Computed values

* Pb2SiO3Cl2 in I4/m: r²SCAN+rVV10 volume per atom 18.8 Å³ per atom
* gaspéite (NiCO3): r²SCAN+U largest atom-resolved magnetic moment 1.72 μ_B, saturation magnetization 0.00 T, energy gain of the FM state over the most stable alternative spin configuration -4.4 meV per magnetic atom [measured: ordered moment 1.9 μB (for Ni, at 4.5 K, by neutron diffraction, on a powder)]
* tetragonal Li2HgO2 in I4/mmm: DFT (r2SCAN) bulk modulus K 71 GPa
* KVF3 in P63/mmc: r²SCAN+U volume per atom 14.7 Å³ per atom [measured: KVF3 (Pm-3m): volume 14.10 Å³/atom (diffraction)]
* orthorhombic K3Ba(C2)(CN)3 in Amm2: G0W0 from HSE06 minimum direct energy gap E_g from HSE06-based G₀W₀ 6.08 eV, excess of the smallest direct quasiparticle bandgap over the fundamental one in one-shot GW from HSE06 0.41 eV
* Rb2Hg3Te4 in Ibam: hybrid DFT (HSE06) computed band gap E_g 1.90 eV
* cubic Tl3VSe4 in I-43m: DFT (PBE) formation energy per atom -0.56 eV per atom
* NaMg2Cd2P3 in R-3m: DFT (PBEsol) computed smallest direct gap 0.63 eV
* HfIr3B4 in P63/m: DFT (PBE) magnetization M 0.00 μB/atom
* monoclinic KRa2IO6 in C2/m: DFT (r2SCAN) O2 release energy 2.71 eV per molecule, weight fraction released as O2 in the first step 9.0 %
* GeSi2O6 in I-42d, gap: HSE06: the Bethe-Salpeter equation (on r²SCAN's bands) E_b^BSE (lowest singlet exciton) 1.531 eV, E(S_1) − E(T_1) 398.1 meV
* orthorhombic CrSeBr in Pmmn: r²SCAN+rVV10 formation energy per atom -0.94 eV per atom
* monoclinic InBr3 in P21/c: r²SCAN+rVV10 computed smallest direct gap 2.88 eV
* MgAu2Zn in Fm-3m: DFT (PBE) computed band gap E_g 0.00 eV
* tetragonal CsSn2Br5 in I4/mcm: the RPA on formation and cohesion (on PBEsol's orbitals) RPA cohesive energy 2.69 eV per atom
* rhombohedral GdNi3 in R-3m: DFT (r2SCAN) magnetization M 1.64 μB/atom [measured: saturation moment per atom 1.655 μB (polycrystal, 2 K, SQUID hysteresis loops)]
* ErRh2Si in R-3m: DFT (PBE) bulk modulus K 161 GPa
* CrVS3 in R-3: r²SCAN+rVV10 volume per atom 16.8 Å³ per atom
* monoclinic NaCuMn2O6 in Cm: r²SCAN+rVV10 volume per atom 11.7 Å³ per atom
* YRu2B2C in I4/mmm, (110) surface: DFT (r2SCAN) specific surface energy 1.68 J m⁻²
* orthorhombic KBi2CuS4 in Cmc21: DFT (PBE) magnetization M 0.00 μB/atom
* cubic Sc3AsSe3 in Pm-3m: DFT (r2SCAN) density 4.68 g/cm^3, energy relative to competing phases 109 meV atom⁻¹, cohesion energy 4.97 eV per atom
* KTaN2 in P212121: r²SCAN+rVV10 bulk modulus K 53 GPa
* cubic TaW in Pm-3m: DFT (r2SCAN) density 18.00 g/cm^3, energy relative to competing phases 7 meV atom⁻¹, total DOS at the Fermi energy 0.77 per eV per atom